DFT results

Q: What does r2SCAN meta-GGA give for V2B3 [Cmcm]?
A: The N(E) within ~0.2 eV of EF is 0.377 states/eV per atom.

Task: estimate the DFT (PBE) result for rhombohedral barium mercury oxide BaHgO2 [R-3m] (+2.4% uniaxial strain along [1-100], other dimensions held).
Answer: CBM effective mass 0.58 m₀

Q: What does DFT (PBEsol) give for monoclinic Si2GeSn [Cm]?
A: The computed VBM–CBM gap is 0.00 eV.

Task: estimate the PET-OMAD-S (machine-learned potential) result for rhombohedral Ga5P2As3 [R3m] (-3% biaxial strain in the (0001) plane).
Answer: V/N 20.7 Å3/atom

Q: What does r2SCAN meta-GGA give for L12 Pt3Sn [Pm-3m]?
A: The cell length a is 4.030 Å, the density ρ is 17.87 g/cc, the average nearest-neighbour interatomic distance is 2.849 Å, the minimum first-shell coordination distance d_min of Pt is 2.849 Å and the longest Pt–neighbour distance in the first coordination sphere is 2.849 Å.
Experiment gives it a = 3.99 Å (cP4).

Q: What does DFT-LDA give for trigonal magnesium zinc sulfide MgZn3S4 [P3m1] (+1.5% biaxial strain in the (0001) plane)?
A: The computed smallest valence-to-conduction band gap at the same k-point is 2.030 eV.
As measured, Zn0.75Mg0.25S (alloy, P63mc) has a band gap of 3.95 eV (film, 300 K, optical transmission).

Q: What does PET-MAD-S 1.6 (machine-learned potential) give for InGaN2 [P3m1] (+1.5% biaxial strain in the (10-10) plane) (remark: without LO-TO splitting)?
A: The highest Γ-point phonon frequency is 639 cm-1.

Q: What does HSE06@PBE give for a sheet of CaZnCl4?
A: The valence band maximum below the vacuum level is 8.99 eV.